- α-Zr: DFT-PBE density of states N(E) averaged over approximately E$_F$ ± 0.2 eV 1.028 states/eV per atom, avg. Fermi velocity v$_F$ 3.258 10⁵ m/s
- wurtzite GaSb (P6$_3$mc, hexagonal), -1.5% uniaxial strain along [0001]: vdW-DF-cx (remark: without LO-TO splitting) highest-frequency Γ mode without LO–TO splitting 227 cm⁻¹; vs lab value: GaSb (F-43m): highest zone-centre phonon = 226 cm⁻¹ (by Raman scattering, on a bulk sample)
- KLiTa2O6 (R3), +2.4% biaxial strain in the (0001) plane: GLLB-SC harmonic average of the effective mass of holes over crystal directions 1.796 m0
- Na$_3$SbO$_4$ (P$\bar{4}$3n, cubic), +1% biaxial strain in the (111) plane: PET-OMat-S (machine-learned potential) strain-induced change in total energy 0.488 meV/atom, mean biaxial stress (tension positive) 0.374 GPa
- WSTe (R3m, rhombohedral), +0.5% biaxial strain in the (0001) plane: PBE+D3(BJ) ε$_⊥$ (normal to the (0001) plane) -0.286 %
- MoWTe$_4$ (P2$_1$/m, monoclinic), +1.2% uniaxial strain along [100]: PBE+D3(BJ) (remark: doubtful: the average over energy may be far from the value at the Fermi level itself, and can even change the other way) density of states N(E) averaged over approximately E$_F$ ± 0.4 eV 0.352 states/eV per atom
- CrDyB$_2$ (Imma, orthorhombic): DFT-PBE formation energy per atom -0.17 eV/atom
- MnMgO$_2$ (Cm, monoclinic): rigid-ion Morse (force field) (remark: doubtful: it relaxed to a cell whose proportions differ from the given one's by over 8%) Voigt–Reuss–Hill shear modulus 21.22 GPa, polycrystalline Young's modulus (Hill) 59.32 GPa, maximum zone-centre vibrational frequency of the computational cell 577.6 cm⁻¹, isotropic Poisson ratio (VRH) 0.398, v$_L$ (polycrystal) 5.915 km s⁻¹, shear sound speed (polycrystalline) 2.440 km s⁻¹
- Cd$_3$STe$_2$ (I$\bar{4}$m2, tetragonal), +2% biaxial strain in the (100) plane: PET-OMAD-S (machine-learned potential) strain-induced change in total energy 5.604 meV/atom, mean biaxial stress (tension positive) 1.438 GPa
- GaInS$_2$ (Pm, monoclinic): PBE+D3(BJ) minimum optical phonon frequency ω$_{min}$ at the Γ point (imaginary modes negative) 52.44 cm⁻¹
- Al$_2$InYO$_6$ (R32, rhombohedral), -3% biaxial strain in the (0001) plane: DFT-PBE V/N 9.9 Å3/atom
- Ta2NbCrN4 (P3m1): DFT-PBE V/N 12.5 Å3/atom
- Y$_2$Se$_2$Te (I$\bar{4}$m2, tetragonal), at 6 GPa: DFT-PBEsol V/N 29.7 Å3/atom
- cubic HfSrO$_3$ (Pm$\bar{3}$m, cubic), at 4.5 GPa: DFT (r2SCAN) computed E$_g$ (direct) 4.595 eV; vs lab value: HfSrO3 (Pnma): band gap = 6.1 eV (film, spectroscopic ellipsometry)
- MnGeS$_2$ (C2/m, monoclinic), -1.5% biaxial strain in the (001) plane, other dimensions held: DFT-PBE magnetic moment 0.00 μ_B/atom
- Al$_2$Ga$_3$As$_2$Sb$_3$ (Cm, monoclinic): PET-OMat-S (machine-learned potential) V/N 27.4 Å3/atom
- MoTaGeSi$_3$ (Amm2, orthorhombic), +1.5% biaxial strain in the (001) plane, other dimensions held: DFT-PBE computed band gap 0.00 eV
- CuCa$_2$O$_2$Br$_2$, sheet, +0.8% biaxial strain in its plane: DFT-PBEsol density of states N(E) averaged over approximately E$_F$ ± 0.2 eV 0.126 states/eV per atom, strain-induced change in total energy 1.516 meV/atom, average in-plane stress σ$_{2D}$ (+ tensile, − compressive) 1.405 N/m
- TiSiC2 (P63mc), -1.6% biaxial strain in the (11-20) plane: PET-MAD-S 1.6+D3(BJ) (machine-learned potential) V/N 11.3 Å3/atom
- MoSeTe (P$\bar{3}$m1, trigonal), -3.6% biaxial strain in the (0001) plane: optB88-vdW (remark: without LO-TO splitting) highest-frequency Γ mode without LO–TO splitting 315 cm⁻¹
- Ag$_2$BrI (C2/m, monoclinic), +1.2% shear strain between [010] and [100]: GFN1-xTB (tight binding) harmonic average of the effective mass of holes over crystal directions 0.496 m0, strain-induced change in total energy 0.267 meV/atom, τ 0.262 GPa
- wurtzite CuCl (P63mc): B3LYP computed band gap 2.11 eV; vs lab value: CuCl (γ): band gap = 3.4 eV (direct)
- Bi2Se (P-3m1): DFT (r2SCAN) (remark: doubtful) density of states N(E) averaged over approximately E$_F$ ± 0.4 eV 0.447 states/eV per atom
- WNbS$_4$ (P$\bar{6}$m2, hexagonal): rVV10 V/N 19.3 Å3/atom